First-principles data

1. Ge2Si3Sn (space group No. 156), neutral Sn vacancy defect (VSn), 24-atom cell, from the pure elements: r2SCAN (remark: doubtful: it includes the strain energy of another functional's geometry) defect formation enthalpy ΔHf 2.08 eV
2. ClINi (space group No. 160), atomically thin sheet, 3 layers: optB88-vdW maximum local spin moment 1.340 μB
3. face-centered cubic Ru(001) slab, 9.5 Å film: LDA near-Fermi-level density of states (DOS, window half-width ≈ 0.2 eV) 1.534 states/eV per atom
4. CuO2Zn (space group No. 156), neutral O vacancy defect (VO) (next to 1 Cu and 3 Zn), 36-atom cell, from the pure elements: SevenNet-0 (machine-learned potential) defect formation enthalpy ΔHf 2.72 eV
5. monoclinic ZrO2 (space group P21/c), (001) surface, 5.2 Å film: PBEsol calculated Eg 3.96 eV [measured: bulk ZrO2 (P21/c): band gap = 5.5 eV]
6. CdS3Te2Zn4 (space group No. 160): PBE+D3(BJ) frequency of the lowest Γ-point optical mode (negative values denote imaginary frequencies) -85.59 1/cm
7. ordered Si0.5Ge0.5 (space group No. 45): LDA near-Fermi-level density of states (DOS, window half-width ≈ 0.2 eV) 0.184 states/eV per atom
8. Al2InP3 (space group No. 44): HSE06 calculated minimum direct band gap 2.366 eV
9. ordered Cs0.75Rb0.25F (space group No. 221), neutral F vacancy defect (VF) (next to 4 Cs and 2 Rb), 32-atom cell, from the pure elements: r2SCAN defect formation enthalpy ΔHf 6.24 eV
10. AlMo2N4W (space group No. 8): PBE frequency of the lowest Γ-point optical mode (negative values denote imaginary frequencies) 101.6 1/cm
11. ordered Hf0.5Zr0.5O2 (space group No. 65), Sc substitutional on Hf (ScHf), 1 in 4: SevenNet-0 (machine-learned potential) substitution energy E_sub 2.37 eV
12. In3GaSe3S (space group Cm): LDA calculated Eg 0.37 eV
13. PbSSeSn (space group No. 25), neutral Pb-on-Sn antisite (PbSn), 32-atom cell, from the pure elements: PET-OMAD-S (machine-learned potential) defect formation enthalpy ΔHf -0.20 eV
14. IrTe2 (space group P-3m1), sheet, 2 layers: PBE+D3(BJ) near-Fermi-level density of states (DOS, window half-width ≈ 0.2 eV) 0.678 states/eV per atom
15. β-AlCo(110) slab, 6.0 Å film: MEAM (force field) surface energy σ 1.76 J m-2
16. Al2GaInO6 (space group No. 146): revPBE InAlO3–GaAlO3 mixing energy (R32 endmembers as reference) 4.337 meV/atom
17. alpha-Cl2Mg (space group No. 166), Se substitutional on Cl (SeCl), under +2% of biaxial strain in the (0001) plane, 12.5% Se: PBE+D3(BJ) net spin magnetisation per cell 1 μB, maximum local spin moment 0.471 μB
18. alpha-GeTe(11-20) slab (space group No. 160), 8.5 Å film: LDA ionisation energy 4.81 eV
19. Si3C5, sheet: PBEsol average nearest-neighbour interatomic distance 1.602 angstrom, thickness t measured between outermost atomic centres 0.000 angstrom, lattice constant a 5.884 angstrom, mean bond length at the C site for 3-fold coordination 1.662 angstrom, mean bond length at the Si site for 3-fold coordination 1.772 angstrom
20. Ag3Cu5 (space group No. 139): LDA (remark: doubtful: the cell and its end members may not have kept one structure) mixing energy relative to Ag and Cu in the Fm-3m structure 105.2 meV/atom
21. Al4CoNiRu2 (space group No. 166), neutral Co-on-Ru antisite (CoRu), 32-atom cell: SCAN (remark: doubtful: the average over energy may be far from the value at the Fermi level itself, and can even change the other way) near-Fermi-level density of states (DOS, window half-width ≈ 0.4 eV) 0.250 states/eV per atom
22. double perovskite La2LiO6Ru: PBE (remark: not the ground state) average volume per atom 12.6 Å³ per atom [measured: volume = 12.20 Å³/atom (diffraction)]
23. CdSSeZn(11-20) slab (space group No. 156), 6.0 Å film: PBEsol surface energy σ 0.32 J m-2
24. Pd2Ni5 (space group C2/m), (100) surface, 4.2 Å film: revPBE magnetization M 0.62 μ_B/atom